First-principles data

compound & symmetry & system & method & remark & result & experimental value \\
\hline
NpAlGa & P6/mmm & +3.6% (0001) biaxial strain, out-of-plane dimension fixed & optB86b-vdW & - & density of states within about 0.4 eV of the Fermi level 1.564 states/eV per atom; spin polarisation near the Fermi level 41.06 %; largest spin moment on one atom 3.736 μB & - \\
CsRbAgBi & Ama2 & - & PET-MAD-S 1.6 (machine-learned potential) & - & lowest optical phonon at the zone centre (negative if imaginary) 24.46 cm⁻¹ & - \\
Mn2CoNi & Cmmm & - & PET-OMat-S (machine-learned potential) & - & volume 11 Å³ per atom & - \\
B2 ScRu & Pm-3m & - & rSCAN & - & volume 16 Å³ per atom & volume 16.43 Å³/atom (diffraction) \\
Ti4NiAg & P4/mmm & biaxial ε∥ = -1%, (110) plane & HSE06 & - & calculated band gap 0.0 eV & - \\
ZnIn2SnSb4 & Fmm2 & - & HSEsol & - & calculated band gap 0.3 eV & - \\
Mn2Ni4PtPd & Pmmm & biaxial ε∥ = +1.5%, (001) plane & HSE06 & - & net moment 1.5 μB per atom & - \\
Ba2Pt4GeSb3 & P-4m2 & - & MACE-MPA-0 (machine-learned potential) & without LO-TO splitting & top optical phonon 158 cm⁻¹ & - \\
HfCu4Zn & F-43m & uniaxially strained by -0.5% along [110] & PBEsol & - & density of states within about 0.2 eV of the Fermi level 0.195 states/eV per atom; energy relative to the unstrained cell 0.216 meV/atom; uniaxial stress, positive in tension -0.993 GPa & - \\
La2NOCl & P3m1 & on the lattice of Ac2NOCl & r2SCAN & - & bulk modulus 34 GPa & - \\
Sc4GeSe3 & Cmmm & - & HISS & - & volume 20 Å³ per atom & - \\
CsLuCdSe3 & Cmcm & using the CsLuCdTe3 cell parameters & optB88-vdW & - & calculated band gap 1.7 eV & - \\
AuAlTe2 & I-42d & - & optPBE-vdW & - & shear modulus (Hill average) 17.32 GPa; Young's modulus (Hill average) 46.36 GPa; elastic constant C11 63.01 GPa; elastic constant C12 39.99 GPa; elastic constant C13 40.68 GPa; elastic constant C33 60.23 GPa & - \\
ZnSnS & P3m1 & - & r2SCAN & - & energy of formation -0.2 eV per atom & - \\
MoPt3 & Pm-3m & -1.5% biaxial strain in the (001) plane & PBEsol+SOC & - & net moment 0.3 μB per atom & - \\
TaNi3 & P63/mmc & - & r2SCAN & - & density of states within about 0.2 eV of the Fermi level 0.487 states/eV per atom; shear modulus (Hill average) 104.2 GPa; Young's modulus (Hill average) 273.6 GPa; elastic constant C11 423.6 GPa; elastic constant C12 170.6 GPa; elastic constant C13 147.3 GPa & - \\
Lu2InGaC2O2 & P3m1 & - & r2SCAN & - & energy of formation -1.4 eV per atom & - \\
CdSn4Se5 & I4/mmm & - & r2SCAN & - & energy of formation -0.5 eV per atom & - \\
Hf2Pt3Cu3 & Pmmm & 6 GPa & r2SCAN & - & volume 15 Å³ per atom & - \\
In4AsSb3 & I222 & - & PET-OMat-S (machine-learned potential) & - & lowest optical phonon at the zone centre (negative if imaginary) 19.27 cm⁻¹ & - \\
HfNbMnFe & F-43m & - & PET-OMat-S (machine-learned potential) & - & bulk modulus 189 GPa & - \\
YSc2Al2N5 & R3m & biaxial ε∥ = -3%, (0001) plane & HSE06 & - & calculated band gap 1.0 eV & - \\
TiVMo2O6 & R3 & +2% strain along [0001], no Poisson relaxation & r2SCAN & doubtful & uniaxial stress, positive in tension 6.459 GPa & - \\
IrCo3Si8 & Cmmm & - & SevenNet-0 (machine-learned potential) & - & energy of formation -0.5 eV per atom & - \\
SrMg2PbTe4 & P2/m & - & LDA & doubtful: it includes the strain energy of another functional's geometry & energy of formation -0.9 eV per atom & - \\
FeSnPb & Ima2 & alternating spin-up and spin-down (001) planes & PBEsol & - & density of states within about 0.4 eV of the Fermi level 0.586 states/eV per atom; largest spin moment on one atom 2.029 μB; energy relative to the ferromagnetic start -33.52 meV per Fe atom & - \\
FePt & Pm-3m & - & PET-OMat-S (machine-learned potential) & not the ground state & volume 14 Å³ per atom & FePt (P4/mmm): volume 13.70 Å³/atom (diffraction) \\
Sc2Sb2Se3Te3 & Imm2 & - & r2SCAN & - & energy of formation -0.7 eV per atom & - \\
Cs2ZrClBr5 & I4mm & - & PET-OMat-S (machine-learned potential) & - & volume 39 Å³ per atom & - \\
Sr2HfZrF12 & C222 & - & r2SCAN & - & volume 14 Å³ per atom & - \\
Au5Ni4 & C2/m & spins ferromagnetic & BEEF-vdW & doubtful: it includes the strain energy of another functional's geometry & energy of formation 0.2 eV per atom & - \\
Ti2Ni4ZnAl & P-3m1 & uniaxially strained by -1.2% along [1-100] & HISS & - & volume 13 Å³ per atom & - \\